Fe2CoMn3 [No. 10], -1.5% biaxial strain parallel to (010)
functional: optB86b-vdW
density of states within about 0.4 eV of the Fermi energy: 1.298 states/eV per atom
largest atomic spin magnetic moment: 1.075 Bohr magnetons

Ti3Mo4 [No. 139], +1.6% biaxial strain parallel to (001)
functional: r²SCAN+SOC
calculated electronic band gap: 0.00 eV

Li2TeCl6 [No. 162], under uniaxial strain of +3% in the [1-100] direction
functional: r²SCAN+D3(BJ)
calculated Eg^dir: 2.868 eV

CsInBiH [No. 156], +2% biaxial strain parallel to (0001)
functional: HSE06
ε⊥ (normal to the (0001) plane): -1.681 %

HfSn3O8 [No. 89]
functional: PBEsol
photon energy at which the absorption coefficient reaches 10 μm⁻¹: 3.419 eV
R at 589 nm: 17.92 %
refractive index n (λ = 589 nm): 2.463
imaginary refractive index (589 nm): 0.094
refractive index n (λ = 193 nm): 2.318
imaginary refractive index (193 nm): 0.768

orthorhombic tungsten trioxide [No. 60], under uniaxial strain of +1.2% in the [001] direction
functional: PBEsol
atomic volume: 13.7 Å3/atom
experiment: unstrained WO3 (P21/c): volume = 13.22 Å³/atom (diffraction)

Cd2GeTe4 [No. 121]
functional: HSE06
remark: doubtful
effective mass of electrons: 0.19 m_e

Ba2LaTaO6 [No. 12], under uniaxial strain of +1% in the [100] direction
functional: mBJ
calculated electronic band gap: 4.86 eV

Mg2Cd3S4Se [No. 44]
functional: PET-OMAD-S (machine-learned potential)
heat of formation: -0.92 eV/atom

Zn2SnSiO6 [No. 146]
functional: rigid-ion Morse (force field)
GH: 95.92 GPa
Young's modulus (Voigt–Reuss–Hill average): 250.9 GPa
elastic tensor component C11: 372.6 GPa
elastic tensor component C12: 146.9 GPa
elastic tensor component C13: 135.5 GPa
elastic tensor component C33: 378.9 GPa

Cd3Y4Fe2 [No. 10]
functional: r2SCAN
bulk modulus B: 58 GPa

Zr3Nb3Ir2 [No. 25]
functional: HISS
density of states within about 0.2 eV of the Fermi energy: 0.622 states/eV per atom

Cd6SnSSe6 [No. 160]
functional: PBEsol
elastic tensor component C33: 106.6 GPa
elastic tensor component C44: 35.18 GPa
Poisson's ratio from the Hill-averaged bulk and shear moduli: 0.309
vL (polycrystal): 4.026 km s⁻¹
polycrystalline shear wave velocity: 2.118 km s⁻¹
Debye temperature (elastic): 250.2 K

Pt3Ag2Cu2 [C2/m], on the lattice of Co3Ag2Cu2
functional: PBEsol
mean nearest-neighbour distance: 2.533 angstrom
average distance from the Pt site to its 12 nearest neighbors: 2.621 angstrom

ZrTi5Ga2O2 [No. 38]
functional: PBEsol
calculated electronic band gap: 0.00 eV

Na2Li2RhO4 [No. 12]
functional: r2SCAN
calculated electronic band gap: 0.00 eV

BaMoS4 [No. 88]
functional: GW (G₀W₀@HSE06)
calculated electronic band gap: 2.66 eV

W2Mo [Cmcm], +1.6% biaxial strain in the (001) plane
functional: PBEsol
atomic volume: 15.8 Å3/atom

HfSn2S3Se3 [No. 146]
functional: HSE06
calculated Eg^dir: 1.567 eV

indium fluoride (InF3) [No. 167], -2% biaxial strain parallel to (0001)
functional: r2SCAN
remark: doubtful: the pseudopotential, basis or grid may have caused an error
atomic volume: 14.2 Å3/atom
experiment: unstrained InF3 (R-3c): volume = 15.19 Å³/atom (diffraction)

brookite titanium dioxide [No. 61], under uniaxial strain of +0.75% in the [100] direction
functional: PBEsol
directionally averaged hole effective mass (harmonic mean): 1.488 m_e
strain energy: 0.337 meV per atom
stress along the uniaxial loading direction (positive for tension): 1.424 GPa
experiment: unstrained TiO2 (anatase, I41/amd): hole mass = 0.8 m_e

MgRh2Zn3Si2 [No. 156]
functional: PET-OMat-S (machine-learned potential)
lowest ω_opt(Γ) (< 0 if imaginary): 90.70 1/cm

NaLuTe2 [No. 194]
functional: MACE-MPA-0 (machine-learned potential)
GH: 14.04 GPa
Young's modulus (Voigt–Reuss–Hill average): 35.85 GPa
elastic tensor component C11: 59.92 GPa
elastic tensor component C12: 15.85 GPa
elastic tensor component C13: 10.36 GPa
elastic tensor component C33: 49.48 GPa

As2SSe2 [No. 166], under uniaxial strain of +1.2% in the [11-20] direction
functional: vdW-DF-C09
calculated Eg^dir: 0.478 eV